Q: What does SevenNet-l3i5 (machine-learned potential) give for C2Hf2NTi [P-3m1, no. 164]?
A: The volume is 11.6 Å^3/atom.

Q: What does DFT (LDA) give for Al2NP [P-4m2, no. 115]?
A: The volume is 14.5 Å^3/atom.

Task: estimate the DFT-PBEsol result for ordered Mg0.5Hg0.5S [P-4m2, no. 115] (ε_biax = +1% in the (001) plane).
Answer: volume 24.0 Å^3/atom

In experiments on TaN (P-62m) at ambient pressure, the volume is 11.34 Å³/atom (diffraction).
Q: What does SevenNet-l3i5 (machine-learned potential) give for epsilon-tantalum mononitride [P-62m, no. 189] (at 9 GPa)?
A: The volume is 11.2 Å^3/atom.

Q: What does GFN1-xTB (tight binding) give for ordered Sn0.125Si0.875 [P3m1, no. 156]?
A: The volume is 23.0 Å^3/atom.

Experiment gives In2S3 (R-3c) a volume of 21.83 Å³/atom (diffraction).
Q: What does DFT-PBEsol give for indium sulphide [Cc, no. 9]?
A: The volume is 25.4 Å^3/atom.

Q: What does DFT-PBEsol give for InGa2AlAs4 [P-42m]?
A: The volume is 24.1 Å^3/atom.

Measurements on unstrained LiZnP (F-43m) find a volume of 16.08 Å³/atom (diffraction).
Task: estimate the r2SCAN+D3(BJ) result for Nowotny–Juza lithium zinc phosphide (uniaxially strained by -1% along [001]).
Answer: volume 15.0 Å^3/atom

Q: What does PET-OMAD-S (machine-learned potential) give for ordered Sr0.5Ca0.5Te [P4/mmm, no. 123]?
A: The volume is 33.7 Å^3/atom.

Task: estimate the PBE+D3(BJ) result for B2NP [Cm, no. 8] (uniaxially strained by -0.75% along [010]).
Answer: volume 9.5 Å^3/atom

In experiments on Nb (Im-3m) at ambient pressure, the volume is 18.07 Å³/atom (diffraction).
Task: estimate the DFT-PBEsol result for niobium metal (at 2 GPa).
Answer: volume 17.3 Å^3/atom

In experiments on K2S (Fm-3m), the volume is 33.65 Å³/atom (diffraction).
Q: What does DFT-PBEsol give for antifluorite dipotassium sulfide?
A: The volume is 33.0 Å^3/atom.

Q: What does DFT (r2SCAN) give for Cs2AgYBr6 [Fm-3m]?
A: The volume is 35.7 Å^3/atom.

Task: estimate the RPBE result for CrB-type scandium monosilicide [Cmcm, no. 63].
Answer: volume 18.5 Å^3/atom

Q: What does r2SCAN+rVV10 give for Ge2LaRh2 [I4/mmm, no. 139]?
A: The volume is 18.5 Å^3/atom.

Experimentally, unstrained GaP (F-43m) has a volume of 20.24 Å³/atom (diffraction).
Task: estimate the DFT (r2SCAN) result for gallium(III) phosphide (ε_biax = +1.6% in the (001) plane).
Answer: volume 20.6 Å^3/atom

Q: What does DFT (r2SCAN) give for L10 CdPt?
A: The volume is 17.1 Å^3/atom.

In experiments on Li3P (P63/mmc), the volume is 14.63 Å³/atom (167 K, diffraction).
Task: estimate the SevenNet-l3i5 (machine-learned potential) result for trilithium phosphide [Fm-3m, no. 225].
Answer: volume 13.1 Å^3/atom

Task: estimate the PET-OMAD-S (machine-learned potential) result for As2CuSc [P4/nmm, no. 129].
Answer: volume 16.4 Å^3/atom

Measurements on Li (Im-3m) find a volume of 21.05 Å³/atom (20 K, diffraction).
Q: What does DFT-PBEsol give for Li [Im-3m]?
A: The volume is 20.1 Å^3/atom.

Task: estimate the DFT-PBEsol result for ZrTa2C3 [I4/mmm].
Answer: volume 11.5 Å^3/atom

Experiment gives CsNbF6 (R-3) a volume of 18.22 Å³/atom (diffraction).
Q: What does DFT-PBEsol give for cesium hexafluoroniobate(V) [R-3, no. 148]?
A: The volume is 18.3 Å^3/atom.

Measurements on Li2S (Fm-3m) at ambient pressure find a volume of 15.62 Å³/atom (diffraction).
Q: What does PET-OMAD-S (machine-learned potential) give for antifluorite lithium sulphide (at 10 GPa)?
A: The volume is 12.6 Å^3/atom.

Task: estimate the MS2 result for B1 strontium monotelluride.
Answer: volume 37.5 Å^3/atom